DFT results

Formula & Space group & Case & Method & Remark & Result & measured \\
\hline
TaN & #194 & - & DFT-PBEsol & - & density of states within about 0.2 eV of the Fermi level 0.177 states/eV per atom & - \\
PuFe2 & P63/mmc & - & DFT-PBEsol & doubtful: the cells may be in different spin or electronic states, so their differences needn't come from the stated change & formation energy -0.01 eV per atom & PuFe2 (ζ): formation enthalpy -27.3 kJ/mol \\
K2TeCl4I2 & I4/m & - & DFT-PBEsol & - & bulk modulus 9 GPa & - \\
Sn3Cl8 & P21/c & - & DFT-HSE06 & - & theoretical smallest direct gap 2.832 eV & - \\
rosiaite (PbSb2O6) & - & at 7.5 GPa & MACE-MPA-0 (machine-learned potential) & - & volume 14.1 Å³ per atom & PbSb2O6 (P-31m) at ambient pressure: volume 14.54 Å³/atom (diffraction) \\
ordered Cd0.2Hg0.8Se & #82 & - & DFT (LDA) & without LO-TO splitting & highest zone-center phonon 208 cm⁻¹ & - \\
IrNi6Cu5 & #71 & - & DFT-PBEsol & - & density of states within about 0.4 eV of the Fermi level 1.251 states/eV per atom; spin polarisation near the Fermi level -13.10 %; largest spin moment on one atom 0.214 μB & - \\
Pt6AgAu & #123 & - & WC & - & density of states within about 0.2 eV of the Fermi level 0.942 states/eV per atom & - \\
Co10CuPd & #8 & - & DFT-r2SCAN & doubtful: it includes the strain energy of another functional's geometry & formation energy 0.06 eV per atom & - \\
C15 UAl2 & - & +2.4% uniaxial strain along [001] & DFT-PBEsol & - & density of states within about 0.2 eV of the Fermi level 1.795 states/eV per atom; spin polarisation near the Fermi level 39.54 %; largest spin moment on one atom 2.023 μB; energy relative to the unstrained cell 6.380 meV/atom; uniaxial stress, positive in tension 4.414 GPa & - \\
Zr2Ti2Ag & #65 & - & DFT-r2SCAN & - & lattice constant a 4.335 Å; lattice constant b 21.14 Å; lattice constant c 4.272 Å; density 6.549 g/cm³; mean distance to the nearest neighbour 2.983 Å & - \\
Ti3Co4Ag & R-3m & - & PET-OMat-S (machine-learned potential) & - & bulk modulus 161 GPa & - \\
SbAlO3 & R3m & - & rSCAN & - & hole mass (harmonic mean over directions) 1.296 m_e; median energy of the optical transitions 7.391 eV & - \\
ZrV3C2N2 & #187 & - & PET-OMat-S (machine-learned potential) & - & elastic constant C44 131.3 GPa; Poisson's ratio (Hill average) 0.270; longitudinal speed of sound in a polycrystal 8.722 km/s; transverse speed of sound in a polycrystal 4.899 km/s; elastic Debye temperature 755.7 K & - \\
SmAg2Zn & #166 & - & DFT-HSE06 & - & density of states within about 0.2 eV of the Fermi level 0.994 states/eV per atom; spin polarisation near the Fermi level 60.56 %; largest spin moment on one atom 5.404 μB & - \\
MnPtTe & #160 & - & DFT-PBEsol & - & volume 20.2 Å³ per atom & - \\
MgScIr4 & #216 & - & DFT-PBEsol & - & density of states within about 0.2 eV of the Fermi level 0.899 states/eV per atom; shear modulus (Hill average) 90.41 GPa; Young's modulus (Hill average) 239.3 GPa; elastic constant C11 308.6 GPa; elastic constant C12 184.7 GPa; elastic constant C44 116.5 GPa & - \\
ordered InGa0.5Al0.5O3 & #8 & - & DFT-PBEsol & - & volume 11.6 Å³ per atom & - \\
MgTa2S4 & Imm2 & at 12 GPa & DFT-r2SCAN & - & volume 16.6 Å³ per atom & - \\
Al4B2As5Sb & #156 & on the lattice of Ga4B2As5Sb & SevenNet-0 (machine-learned potential) & - & shear modulus (Hill average) 27.00 GPa; Young's modulus (Hill average) 71.74 GPa; elastic constant C11 99.27 GPa; elastic constant C12 44.82 GPa; elastic constant C13 49.42 GPa; elastic constant C33 155.3 GPa & - \\
CsRbH2Cl4 & I422 & at 0.5 GPa & DFT-HSE06 & - & electron effective mass 0.43 electron masses & - \\
SrLa2SnO6 & #148 & - & MACE-MPA-0 (machine-learned potential) & - & shear modulus (Hill average) 47.73 GPa; Young's modulus (Hill average) 119.8 GPa; elastic constant C11 181.9 GPa; elastic constant C12 70.76 GPa; elastic constant C13 27.99 GPa; elastic constant C33 134.1 GPa & - \\
HfTa2WO10 & #75 & at 10 GPa & DFT-PBEsol & doubtful & hole mass (harmonic mean over directions) 0.575 m_e & - \\
ordered WSi1.5Ge0.5 & #38 & -1.2% uniaxial strain along [100] & DFT-r2SCAN & - & theoretical band gap 0.00 eV & - \\